Calculated properties

Calculations on Ta$_{7}$Fe$_{6}$ [R$\bar{3}$m, No. 166] (spin polarisation off) with GGA-PBE yield a volume of 14.5 Å³ per atom.
Calculations on an ultrathin sheet of SnCdSSe with PET-MAD-S 1.6 (machine-learned potential) (remark: doubtful: it relaxed to a cell whose proportions differ from the given one's by over 8%) yield a lowest optical phonon at the zone centre (negative if imaginary) of 65.46 cm⁻¹.
Calculations on defect chalcopyrite HgGa2S4 [I-4] (-1% uniaxial strain along [001]) with GGA-PBEsol (remark: without LO-TO splitting) yield a highest zone-center phonon of 359 cm⁻¹.
With GGA-PBEsol, we obtain for La4O3S3 [P2/m] (at 1.5 GPa) an electron effective mass of 0.77 electron masses.
With SevenNet-l3i5 (machine-learned potential), we obtain for Co4GeTi [P-6m2] (at 20 GPa) a volume of 10.8 Å³ per atom.
With HSE06, we obtain for Ga$_{5}$AlAs$_{6}$ [P3m1, No. 156] a computed band gap of 1.49 eV.
Calculations on beryllium [P6$_{3}$/mmc, No. 194] with GGA-PBEsol yield a volume of 7.8 Å³ per atom. Experimentally, Be (P63/mmc) has a volume of 8.11 Å³/atom (diffraction).
Calculations on GeZrTi$_{2}$O$_{8}$ [Imm2, No. 44] with GGA-PBE yield a hole mass (harmonic mean over directions) of 2.083 m_e.
Calculations on romarchite (stannous oxide) with r2SCAN+rVV10 (remark: doubtful: it includes the strain energy of another functional's geometry) yield a formation energy of -1.49 eV per atom. Experimentally, SnO (P4/nmm) has a formation enthalpy of -1.455 eV/atom (298 K).
With GGA-PBEsol, we obtain for Mg$_{2}$CdZn$_{3}$O$_{6}$ [Cm, No. 8] (+0.5% isotropic strain within the (001) plane) an energy relative to the unstrained cell of 0.112 meV/atom and a mean in-plane stress, positive in tension of 0.473 GPa.
With HSE06, we obtain for ScAl2N3 [P63mc] a computed band gap of 4.54 eV.
With SevenNet-0 (machine-learned potential), we obtain for Cd$_{2}$ZnS$_{2}$Se [P3m1, No. 156] (+2.25% (0001) biaxial strain, out-of-plane dimension fixed) an energy relative to the unstrained cell of 8.390 meV/atom and a mean in-plane stress, positive in tension of 2.237 GPa.